According to SevenNet-l3i5 (machine-learned potential), GaAlNAs (space group P3m1) (-2% biaxial strain in the (0001) plane) has a V/N of 16.5 Å^3/atom. At the PW91 level, VWCN (space group R3m) (+1% uniaxial strain along [0001]) shows a near-Fermi-level density of states (DOS, window half-width ≈ 0.2 eV) of 0.454 states/eV per atom, an average band velocity magnitude at E_F of 4.376 10⁵ m/s, an E_strain of 0.972 meV/atom and a uniaxial stress (+ tensile, − compressive) of 3.139 GPa. At the HSE06@PBE level, an atomically thin sheet of ZrNBr (biaxial strain ε_∥ = +1%) shows a calculated E_gap of 3.03 eV. At the PBE+D3(BJ) level, ordered Zn₀.₅Hg₀.₅I₂ (space group P-4m2, No. 115) (ε = -2.4% along [100], all other strain components zero) shows a lowest zone-center optical phonon frequency (negative if imaginary) of 12.45 cm^-1 and a ⟨ε_∞⟩ of 5.501. According to PBEsol, PdNi3Si4 (space group Pm) (+2.4% uniaxial strain along [001]) has a near-Fermi-level density of states (DOS, window half-width ≈ 0.2 eV) of 0.289 states/eV per atom, an E_strain of 3.663 meV/atom and a uniaxial stress (+ tensile, − compressive) of 3.793 GPa. According to PBEsol, PbSiC₂ (space group P3m1, No. 156) (in the unit cell of SnSiC₂) has a hole effective mass (harmonic mean over directions) of 0.425 m₀. According to PBE, ZrGeO₄ (space group I-4m2, No. 119) (at 2 GPa) has a calculated direct band gap of 3.244 eV. At the PBE level, InGaAlAs₃ (space group P3m1, No. 156) shows a V/N of 25.6 Å^3/atom. According to HSEsol, ordered Cd₀.₅Zn₀.₅O (space group P-4m2, No. 115) (+1.5% [100] uniaxial strain) has a calculated E_gap of 1.31 eV. At the HSE06@PBE level, smithsonite (ZnCO3) (space group R-3c) shows a calculated E_gap of 5.67 eV. According to LDA, AsI3 (space group R-3) (at 1 GPa) has an electron effective mass m* of 0.35 m₀. At the GFN1-xTB (tight binding) level, WMoSe4 (space group Pmmn) shows a V/N of 19.3 Å^3/atom. At the PBEsol level, LuNi₂Si₂ (space group I4/mmm, No. 139) shows a near-Fermi-level density of states (DOS, window half-width ≈ 0.2 eV) of 0.590 states/eV per atom, an intraband plasma frequency ω_p (isotropic average) of 5.179 eV, an ab-plane unscreened plasma frequency of 4.630 eV, a free-carrier plasma energy in the c direction of 6.130 eV, a direction-averaged resistivity scaling figure of merit (ρ_0λ) of 9.361 10⁻¹⁶ Ω m² and a (ρλ)_ab of 11.17 10⁻¹⁶ Ω m². At the PBE+U level, Ca₄Mn₆WO₁₆ (space group Fmm2, No. 42) shows an a-axis length of 13.49 Å, a unit-cell edge length b of 13.52 Å and a c-axis lattice parameter of 9.582 Å. At the LDA level, C14 HfFe2 (space group P63/mmc) shows a near-Fermi-level density of states (DOS, window half-width ≈ 0.4 eV) of 1.104 states/eV per atom, a degree of spin polarisation around E_F of -8.17 % and a maximum atom-resolved spin moment of 1.578 Bohr magnetons. According to PBEsol, ordered Si₀.₅Ge₀.₅ (space group Cm, No. 8) (ε_biax = +1.2% in the (001) plane) has a V/N of 21.8 Å^3/atom. According to r2SCAN, LiLaCdSb2 (space group Pmmm) has a bulk modulus B of 50 GPa. At the TPSS level, PdCrO₂ (space group C2/m, No. 12) shows a near-Fermi-level density of states (DOS, window half-width ≈ 0.4 eV) of 0.224 states/eV per atom and a maximum atom-resolved spin moment of 2.608 Bohr magnetons. Experiment gives PdCrO2 (delafossite, R-3m) an ordered moment of 2.2 μB (single crystal, for Cr, 2 K, single-crystal neutron diffraction). At the PBEsol level, an atomically thin sheet of ordered Ta₀.₇₅Nb₀.₂₅S₂ shows a work function Φ of 6.02 eV. At the PBE+D3(BJ)-ATM level, rock-salt TiN (remark: without LO-TO splitting) shows a highest Γ-point phonon frequency of 531 cm^-1. At the MACE-MPA-0 (machine-learned potential) level, CaF2-type NiSi₂ shows a bulk modulus B of 164 GPa. According to PBE, GaBO₃ (space group R-3c, No. 167) (in the unit cell of AlBO₃) has a calculated E_gap of 5.16 eV. According to PBE, ordered Ta₀.₇₅Nb₀.₂₅C (space group Pmm2, No. 25) (+0.5% [001] uniaxial strain) has a maximum distance from Nb to its first-shell neighbors of 2.289 Å and a ⟨ε_⊥⟩ of -0.107 %. According to PBEsol, SrCr₂As₂ (space group I4/mmm, No. 139) (+3.6% [001] uniaxial strain) has a near-Fermi-level density of states (DOS, window half-width ≈ 0.2 eV) of 0.655 states/eV per atom and a maximum atom-resolved spin moment of 2.229 Bohr magnetons. Experimentally, SrCr2As2 (I4/mmm) has an ordered moment of 1.9 μB (for Cr, give or take 0.1, at 12 K, by neutron diffraction, on a polycrystal).